Calculated properties

compound	space group	theory	remark	result	observed
Sc₂S₃	#166	r2SCAN+rVV10	-	formation energy -2.14 eV/atom	Sc2S3 (Fddd): formation enthalpy -1171.5 kJ/mol (298 K)
TiMoO₄F₂	#6	r2SCAN+rVV10	-	magnetic moment 0.00 μB/atom	-
delafossite AgAlO2	R-3m	HSE06 hybrid DFT	-	calculated band gap 2.80 eV	band gap 3.2 eV (3-layer polytype, powder, diffuse reflectance)
Mo₂SiO₆	#12	r2SCAN meta-GGA	the magnetic order is undecided	largest atomic moment 0.81 μB; magnetisation 0.00 T; size of the spin polarisation at Fermi level 0.00 %	-
SbAs	#166	r2SCAN+D4	-	formation energy 0.01 eV/atom	-
Au2RuSe3	P21	r2SCAN+rVV10	-	volume 20.7 Å³/atom	-
ZrNbMn₂B₈	#10	r2SCAN meta-GGA	-	volume 8.7 Å³/atom	-
Co₆InN₃	#25	r2SCAN meta-GGA	-	volume 15.0 Å³/atom	-
MnCo₃Ni₄Si₄	#194	r2SCAN meta-GGA	-	gain of a spin spiral over the lowest collinear order 0.0 meV per magnetic atom; twist of the spin spiral 0 ° per nm; angle from collinear of the spiral's nearest spins that turn 0.00 °	-
Ga₂Ge₂O₆(C₂O₆)	#15	r2SCAN+rVV10	-	formation energy -1.61 eV/atom	-
IrP₂O₅	#1	r2SCAN+rVV10	-	volume 12.2 Å³/atom	-
TaAsTe	#71	HSE06 with spin-orbit coupling	-	band gap by HSE06 with spin-orbit coupling 0.00 eV	-